Computed values

Formula  Symmetry  Case  Method  Result  expt.
lanthanum boride LaB6  Pm-3m  -  DFT-r2SCAN  highest vibration at Γ, without the longitudinal shift 1256 cm⁻¹; lowest optical vibration 191 cm⁻¹; root-mean-square frequency of the vibrations 680 cm⁻¹  highest zone-centre phonon = 1258 cm⁻¹ (single crystal, A1g mode, highest of the Raman-active modes, Raman scattering)
SrNiF6  R-3m  -  DFT-r2SCAN  density 4.48 g/cm³; cohesive energy 4.21 eV/atom  -
palladium zinc iodide Pd4Zn3I  I4/mmm  -  r2SCAN+rVV10  highest plasma frequency of any direction 3.93 eV; difference between the highest and the lowest plasma frequency 2.36 eV  -
CsAlSbBr7  Cm  -  DFT-r2SCAN  volume 38.4 Å³/atom  -
Tl(CN)2  I41/a  -  DFT-r2SCAN  volume 21.2 Å³/atom  -
niobium chloride NbCl5  I4/m  -  r2SCAN+rVV10  lowest optical vibration -153 cm⁻¹; highest vibration at Γ, with the longitudinal shift 425 cm⁻¹  -
AuGa intermetallic  Pnma  -  DFT-r2SCAN  width of the hyperbolic range of photon energy 0.00 eV; chroma C* 0.00; lightness L* 89; redness a* 0.00; yellowness b* 0.00; least plasma energy over polarisations 5.21 eV  -
Hg2AuSbF6  R-3  wavelength: 633, thickness: 10  r2SCAN, from the optical spectrum  plasma energy of the free electrons 5.26 eV  -
CsYTe2  R-3m  -  DD-RSH-CAM with spin-orbit coupling  calculated excess of the least direct gap over the band gap by DD-RSH-CAM 0.50 eV  -
2H-SiC  P63mc  -  GW (G0W0 from r2SCAN)  calculated band gap 3.51 eV  band gap = 3.2 eV (2H)
Sr2GaGeN  P21/m  -  DFT-HSE06  calculated band gap 0.49 eV  -
titanium nickel hydride Ti4NiH5  Imm2  -  DFT-r2SCAN  net magnetic moment 0.00 μB/atom  -
Li3SbS4  Pmn21  -  r2SCAN+rVV10  net magnetic moment 0.00 μB/atom  -
lead molybdenum oxide PbMoO4  I41/amd  -  r2SCAN+rVV10  net magnetic moment 0.00 μB/atom  -
barium hafnium selenide BaHf2Se4  P2/m  -  r2SCAN+rVV10  net magnetic moment 0.00 μB/atom  -
KVOF4  P21/c  -  r2SCAN+rVV10  density 3.14 g/cm³; energy above competing phases -70 meV/atom; cohesive energy 4.84 eV/atom  -
LiCoF4  P21/c  -  r2SCAN+U  largest atomic moment 3.09 μB; magnetisation 0.00 T; lead of parallel spins over the best other order -54 meV per magnetic atom  ordered moment = 3.62 μB (for Co, 2 K, neutron powder diffraction)
ZnInPS  R3m  -  DFT-HSE06  calculated band gap 1.68 eV  -
Ag3TeCl  R3  -  r2SCAN+rVV10  volume 23.7 Å³/atom  -
Na3NbS4  I-43m  -  DFT-HSE06  calculated least direct gap 2.70 eV  -
TaGeSb  P4/nmm  -  DFT-r2SCAN  density 10.90 g/cm³; cohesive energy 5.00 eV/atom; states at Fermi level 0.286 per eV per atom  -
CuIn5S8 thiospinel  -  -  r2SCAN+rVV10  volume 21.8 Å³/atom  -
lithium calcium phosphide LiCaP  Pnma  -  r2SCAN+rVV10  net magnetic moment 0.00 μB/atom  -
ytterbium palladium boride YbPd3B  Pm-3m  -  DFT-r2SCAN  volume 15.6 Å³/atom  volume = 13.66 Å³/atom (diffraction)
K2Ba intermetallic  P63/mmc  -  DFT-r2SCAN  formation energy 0.10 eV/atom  -
CuCl  I-4  -  r2SCAN+rVV10  density 4.19 g/cm³; energy above competing phases 96 meV/atom; cohesive energy 3.26 eV/atom  CuCl (F-43m): cohesive energy = 143 kcal/mol, or 3.1 eV per atom (four-coordinate structure); CuCl (zincblende, F-43m): density = 4.136 g/cm³
Ga2OSe2  P-3m1  -  DFT-HSE06  calculated least direct gap 3.00 eV  -
Cs2BrClF2  Cmmm  -  DFT-r2SCAN  density 3.88 g/cm³; energy above competing phases 23 meV/atom; cohesive energy 2.94 eV/atom  -
HfAg intermetallic  P4/nmm  -  DFT-r2SCAN  density 12.06 g/cm³; energy above competing phases 34 meV/atom; cohesive energy 4.69 eV/atom; states at Fermi level 0.36 per eV per atom  -
yttrium beryllium oxide Y2BeO4  Pnma  -  DFT-r2SCAN  volume 13.0 Å³/atom  volume = 12.98 Å³/atom (diffraction)
AcTeBr  P4/nmm  -  r2SCAN+rVV10  net magnetic moment 0.00 μB/atom  -
Hf2Al3 intermetallic  Fdd2  -  PBEsol, at 300 K with vibrations  volume at 300 K with vibrations by PBEsol 17.92 Å³ per atom  -